When BN [P-6m2] is calculated with LDA, the V/N is 8.4 Å3/atom. In the lab, BN (F-43m) shows a volume of 5.91 Å³/atom (diffraction).